crystal  symmetry  system  functional  remark  result  experimental value
Tl3BrF2  Cmcm  -  r2SCAN meta-GGA  -  ε_elec from r2SCAN 3.87  -
BaBiF₆  No. 2  -  HSE06 hybrid DFT  -  computed energy band gap 2.5 eV  -
ThTeSe  R-3m  -  r2SCAN+rVV10  -  formation enthalpy -1.7 eV atom⁻¹  -
Cs₂NaSb₇  No. 1  -  HSEsol  -  computed direct gap Eg^dir 1.35 eV; crystallographic density Dx 4.53 g cm⁻³  -
MgIr5Be2B2  Cmmm  -  DFT (PBEsol)  -  crystallographic density Dx 14.38 g cm⁻³; total density of states (TDOS) at EF 0.34 per eV per atom  -
MgOsB  No. 70  -  DFT (PBE)  -  magnetic moment per atom 0.0 μB/atom  -
ErRuSn  No. 62  -  DFT (PBE)  4f moments left out  magnetic moment per atom 0.0 μB/atom  -
SrTe2  I4/mcm  -  r2SCAN+rVV10  -  magnetic moment per atom 0.0 μB/atom  -
TaMoC  No. 18  -  r2SCAN meta-GGA  -  magnetic moment per atom 0.0 μB/atom  -
Li₂Mn₇Bi₈  No. 164  -  r2SCAN+rVV10  -  atomic volume 23 A^3/atom  -
NiO (nickelous oxide)  No. 131  -  DFT (PBE)  -  atomic volume 10 A^3/atom  NiO (Fm-3m): volume = 9.11 Å³/atom (diffraction)
BaCaCl2F2  P4mm  -  HSE06 hybrid DFT  -  computed direct gap Eg^dir 6.52 eV  -
LiBF₄ (lithium borofluoride)  No. 9  -  PBE0  -  magnetic moment per atom 0.0 μB/atom  -
LaHgGa  No. 186  -  r2SCAN meta-GGA  -  atomic volume 25 A^3/atom  -
RbSbTe2  P63/mmc  -  r2SCAN+rVV10  -  atomic volume 37 A^3/atom  -
RaSn2  P-3m1  -  HSE06 hybrid DFT  -  computed energy band gap 0.3 eV  -
NaAlS₂  No. 166  -  r2SCANh  -  computed direct gap Eg^dir 4.25 eV; crystallographic density Dx 2.66 g cm⁻³; ΔE vs. competing phases 43 meV atom⁻¹  -
Na₇Cu₄P₄  No. 6  -  r2SCAN meta-GGA  -  magnetic moment per atom 0.0 μB/atom  -
V3O5F  Pm  -  r2SCAN+U+rVV10  -  magnetic moment per atom 0.4 μB/atom  -
CsLiZnO2  I-4m2  -  HSE06 hybrid DFT  -  magnetic moment per atom 0.0 μB/atom  -
SrLaRh  No. 164  -  DFT (PBE)  -  magnetic moment per atom 0.0 μB/atom  -
K2MgB3P5  P21  -  r2SCAN+rVV10  -  B0 55 GPa  -
Cu₂PdCl₄  No. 2  NSP calculation  HSEsol  -  computed energy band gap 1.7 eV  -
CoMn₂F₆  No. 10  -  r2SCAN+U  -  computed direct gap Eg^dir 3.12 eV  -
Re4OsAl3  P4/mmm  -  r2SCAN meta-GGA  -  crystallographic density Dx 14.99 g cm⁻³; ΔE vs. competing phases 22 meV atom⁻¹; cohesive energy Ec 6.47 eV atom⁻¹; total density of states (TDOS) at EF 0.48 per eV per atom  -
Sr₂CrVO₆  No. 186  -  r2SCAN+U  -  maximum atomic magnetic moment μ_max 2.22 μ_B; μ_0M_s 0.00 T; FM stabilisation energy against the most favourable competing order -21 meV per magnetic atom  -
RbPaF₆  No. 67  -  r2SCAN meta-GGA  -  formation enthalpy -3.9 eV atom⁻¹  -
SmPt₂Si₂  No. 139  -  DFT (PBE)  -  crystallographic density Dx 10.87 g cm⁻³; ΔE vs. competing phases 81 meV atom⁻¹; total density of states (TDOS) at EF 0.33 per eV per atom  -
NaBaAs  No. 62  -  r2SCAN meta-GGA  -  ε_inf 7.84  -
TlCuO  I4/mmm  -  r2SCAN meta-GGA  -  magnetic moment per atom 0.0 μB/atom  -
Mg₄P₂Te  No. 166  -  HSE06 hybrid DFT  -  atomic volume 21 A^3/atom  -
PaSe2Cl  P21/m  -  optB86b-vdW  -  crystallographic density Dx 6.76 g cm⁻³  -